Computed values

* δ-AuSn, uniaxially strained by -2% along [1-100]: PBE unit-cell edge length a 4.365 Å, lattice constant c 5.673 Å, volumetric mass density 11.01 g/cm³, ⟨dNN⟩ 2.871 Å, shortest center-to-vertex distance in the Sn coordination polyhedron 2.906 Å, maximum first-shell bond length around tin 2.914 Å; vs observed: unstrained AuSn (NiAs type, P63/mmc): a = 4.31, c = 5.51 Å; unstrained AuSn (δ, NiAs type, P63/mmc): density 11.74 g/cm³
* tetragonal RuWO5 [I4mm]: PBEsol unit-cell edge length a 5.209 Å, lattice constant c 8.643 Å, volumetric mass density 5.169 g/cm³, ⟨dNN⟩ 1.844 Å, shortest center-to-vertex distance in the W coordination polyhedron 1.791 Å, maximum first-shell bond length around tungsten 1.862 Å
* orthorhombic CaCdAsBr [Pmm2]: PBE unit-cell edge length a 4.674 Å, b-axis lattice constant 5.013 Å, lattice constant c 6.236 Å, volumetric mass density 3.492 g/cm³, ⟨dNN⟩ 2.718 Å, shortest center-to-vertex distance in the Cd coordination polyhedron 2.567 Å
* orthorhombic MgVFeO4 [Cmcm]: PBE+U unit-cell edge length a 5.799 Å, b-axis lattice constant 8.781 Å, lattice constant c 6.548 Å
* tetragonal ordered W0.75Mo0.25O3 [I4mm], uniaxially strained by -2.4% along [110]: r²SCAN unit-cell edge length a 7.466 Å, lattice constant c 8.014 Å, volumetric mass density 6.245 g/cm³, ⟨dNN⟩ 1.814 Å, shortest center-to-vertex distance in the Mo coordination polyhedron 1.718 Å, maximum first-shell bond length around molybdenum 1.887 Å
* trigonal Pt3SSe3Te2 [P3m1], (0001) biaxial strain, ε = +0.5%: PBE+D3(BJ) unit-cell edge length a 3.863 Å, lattice constant c 14.52 Å, volumetric mass density 9.819 g/cm³, ⟨dNN⟩ 2.562 Å, shortest center-to-vertex distance in the Te coordination polyhedron 2.625 Å, maximum first-shell bond length around tellurium 2.635 Å
* monoclinic Ru2PtNiGe4 [Pm], (001) biaxial strain, ε = +1.6%: PBE unit-cell edge length a 5.794 Å, b-axis lattice constant 3.311 Å, lattice constant c 6.412 Å, volumetric mass density 10.08 g/cm³, ⟨dNN⟩ 2.461 Å, shortest center-to-vertex distance in the Ge coordination polyhedron 2.417 Å
* tetragonal bismuth niobate [P-4m2]: PBEsol unit-cell edge length a 3.567 Å, lattice constant c 5.765 Å, volumetric mass density 8.282 g/cm³, ⟨dNN⟩ 2.117 Å; vs observed: BiNbO4 (phase not stated): density 7.297 g/cm³ (from XRD lattice parameters)
* trigonal GaBP2 [P3m1], (0001) biaxial strain, ε = +1%: PBEsol unit-cell edge length a 3.523 Å, lattice constant c 5.896 Å, volumetric mass density 3.733 g/cm³, ⟨dNN⟩ 2.083 Å, shortest center-to-vertex distance in the P coordination polyhedron 1.976 Å, maximum first-shell bond length around phosphorus 2.337 Å
* orthorhombic Fe2Ni [Cmme]: PBEsol unit-cell edge length a 2.857 Å, b-axis lattice constant 3.882 Å, lattice constant c 11.67 Å, volumetric mass density 8.745 g/cm³, ⟨dNN⟩ 2.397 Å, closest interatomic contact involving nickel 2.391 Å
* LuPb2AsO6 [P4/mmm]: r²SCAN unit-cell edge length a 4.160 Å, lattice constant c 7.810 Å, volumetric mass density 9.341 g/cm³, ⟨dNN⟩ 2.117 Å, shortest center-to-vertex distance in the O coordination polyhedron 1.706 Å, maximum first-shell bond length around oxygen 2.080 Å
* SnSb2Te4, atomically thin sheet: PBE unit-cell edge length a 4.374 Å, ⟨dNN⟩ 3.087 Å, vertical height h between the lowest and highest atoms 11.14 Å
* Ruddlesden–Popper Sr3Ir2O7 [Ccce], uniaxially strained by +1% along [100]: r²SCAN unit-cell edge length a 5.557 Å, b-axis lattice constant 20.91 Å, lattice constant c 5.476 Å, volumetric mass density 7.925 g/cm³, ⟨dNN⟩ 2.119 Å, shortest center-to-vertex distance in the O coordination polyhedron 2.002 Å; vs observed: Sr3Ir2O7 (Ccce): a = 5.522 Å (diffraction, on the paper's own axes)
* hexagonal ferrous sulfide [P63/mmc]: rev-vdW-DF2 unit-cell edge length a 3.320 Å, lattice constant c 5.080 Å, volumetric mass density 6.019 g/cm³, ⟨dNN⟩ 2.300 Å, closest interatomic contact involving iron 2.300 Å; vs observed: FeS (phase not stated): density 4.84 g/cm³ (293 K)
* orthorhombic Sm2Ni9Zn3 [C222]: PBE unit-cell edge length a 4.936 Å, b-axis lattice constant 8.862 Å, lattice constant c 8.847 Å
* tetragonal Ba2SnTiO6 [P4/mmm]: PBE unit-cell edge length a 5.803 Å, lattice constant c 4.126 Å, volumetric mass density 6.421 g/cm³, ⟨dNN⟩ 2.197 Å